DFT results

r2SCAN meta-GGA predicts that triclinic Nb5VO15 (space group P-1, #2) has a cell volume per atom of 11.8 Å^3/atom.

r2SCAN+rVV10 predicts that trigonal Cd2Al4Cr6Te15 (space group P31m, #157) has a cell volume per atom of 28.9 Å^3/atom.

r2SCAN meta-GGA predicts that rhombohedral Cs4NaSnWO3F9 (space group R3m, #160) has a cell volume per atom of 19.3 Å^3/atom.

r2SCAN+rVV10 predicts that Bi31MoAs16SeS31 (space group Pm) has a cell volume per atom of 25.6 Å^3/atom.

r2SCAN meta-GGA gives triclinic HfZr35Ni11N12Po (space group P1, #1) a cell volume per atom of 16.4 Å^3/atom.

r2SCAN meta-GGA predicts that tetragonal TiCuGe (space group P4/nmm, #129) has a cell volume per atom of 14.4 Å^3/atom.

HSEsol gives trigonal MgZnGeSeBrCl3 (space group P3m1, #156) a cell volume per atom of 25.1 Å^3/atom.

r2SCAN+rVV10 predicts that Sr5Bi2Te2 (space group R3) has a cell volume per atom of 37.1 Å^3/atom.

GGA-PBEsol gives monoclinic lithium metagermanate (space group C2/c, #15) a cell volume per atom of 8.4 Å^3/atom. As measured, Li2GeO3 (Cmc21) has a volume of 10.66 Å³/atom (diffraction).

PBE0 predicts that monoclinic MgAlBO4 (space group P21/m, #11) has a cell volume per atom of 8.6 Å^3/atom. In experiments on MgAlBO4 (Pnma), the volume is 8.66 Å³/atom (diffraction).

HSE06+D3 predicts that trigonal Ca5SnTe6 (space group P-3m1, #164) has a cell volume per atom of 30.6 Å^3/atom.

r2SCAN meta-GGA gives InGa2AlO6 (space group P21/m) a cell volume per atom of 11.1 Å^3/atom.

r2SCAN+rVV10 predicts that berlinite (aluminium orthophosphate) (space group P3121, #152) has a cell volume per atom of 12.5 Å^3/atom. Experimentally, it has a volume of 12.86 Å³/atom (diffraction).

r2SCAN+rVV10 predicts that triclinic CsK3Sn2Cl8 (space group P1, #1) has a cell volume per atom of 31.4 Å^3/atom.

r2SCAN meta-GGA predicts that monoclinic Cu7BeGe (space group Cm, #8) has a cell volume per atom of 11.5 Å^3/atom.

r2SCAN+U gives Sr6Mn2Fe2O13 (space group Cmmm) a cell volume per atom of 13.0 Å^3/atom.

HSE06 hybrid DFT gives orthorhombic CsHTe (space group Pnna, #52) a cell volume per atom of 34.9 Å^3/atom.

r2SCANh gives monoclinic CuIn15WSi7O40 (space group Pm, #6) a cell volume per atom of 14.3 Å^3/atom.

r2SCAN+rVV10 predicts that trigonal germanium disulphide (space group P3221, #154) has a cell volume per atom of 35.3 Å^3/atom. In the lab, GeS2 (I-42d) shows a volume of 22.88 Å³/atom (diffraction).

HSE06 hybrid DFT predicts that monoclinic Ca6BiGe8O24 (space group C2, #5) has a cell volume per atom of 12.1 Å^3/atom.

r2SCAN meta-GGA predicts that GdGa18B5N24 (space group P1) has a cell volume per atom of 10.7 Å^3/atom.

r2SCAN+rVV10 predicts that TaWTe (space group P4/nmm) has a cell volume per atom of 20.6 Å^3/atom.

r2SCAN meta-GGA gives Hf8In4N5 (space group P-3m1) a cell volume per atom of 16.0 Å^3/atom.

r2SCAN meta-GGA predicts that trigonal Cu2Al3 (space group P-3m1, #164) has a cell volume per atom of 14.5 Å^3/atom.